Simulation summary

rhombohedral SrBi2Ga2O7 in No. 155 (on the lattice of SrBi2Al2O7) was studied in hybrid DFT (HSE06), where its theoretical minimum direct band gap equals 4.500 eV.

Within HSE06+D3, γ-H4NBr in No. 129 (-0.75% uniaxial strain along [100]) is found to have a theoretical minimum direct band gap of 5.691 eV, a strain energy E_s of 0.048 meV/atom and an axial stress under uniaxial loading (tensile positive) of -0.179 GPa.

AlTe in Fmm2 was studied in HSE06+D3(BJ), where its theoretical minimum direct band gap equals 2.513 eV.

SrSnCl6 in Fm-3m was studied in DD-RSH-CAM, where its theoretical minimum direct band gap equals 5.979 eV.

Within hybrid DFT (HSE06), tetragonal Nb2FePtSn2 in No. 122 (+3% biaxial strain in the (100) plane) is found to have a theoretical minimum direct band gap of 1.285 eV, a strain energy E_s of 30.93 meV/atom and an average in-plane normal stress (+ tensile, − compressive) of 8.585 GPa.

Within DFT (r2SCAN), rhombohedral GeSi7 in No. 160 (on the lattice of SnSi7) is found to have a theoretical minimum direct band gap of 1.440 eV.

Zn2SiO4 in I-42m was studied in vdW-DF, where its theoretical minimum direct band gap equals 3.401 eV. As measured, Zn2SiO4 (willemite, R-3) has a band gap of 5.4 eV.

tetragonal RbLiGa2S4 in No. 82 was studied in DD-RSH-CAM, where its theoretical minimum direct band gap equals 4.335 eV.

KTaO3 in Pm-3m (-0.75% biaxial strain in the (110) plane) was studied in hybrid DFT (HSE06), where its theoretical minimum direct band gap equals 4.130 eV. Experimentally, unstrained KTaO3 (Pm-3m) has a smallest direct gap of 4.15 eV (295 K, spectroscopic ellipsometry).

Within M05-2X, Sc2C3N6 in R-3c is found to have a theoretical minimum direct band gap of 7.740 eV.

MgCdTe2 in P-4m2 (+2.4% biaxial strain in the (001) plane) was studied in hybrid DFT (HSE06), where its theoretical minimum direct band gap equals 2.155 eV, its strain energy E_s equals 4.470 meV/atom and its average in-plane normal stress (+ tensile, − compressive) equals 0.904 GPa.

rhombohedral Cd2Be2S3Se in No. 160 (-1.5% uniaxial strain along [1-100]) was studied in DFT (r2SCAN), where its theoretical minimum direct band gap equals 2.023 eV.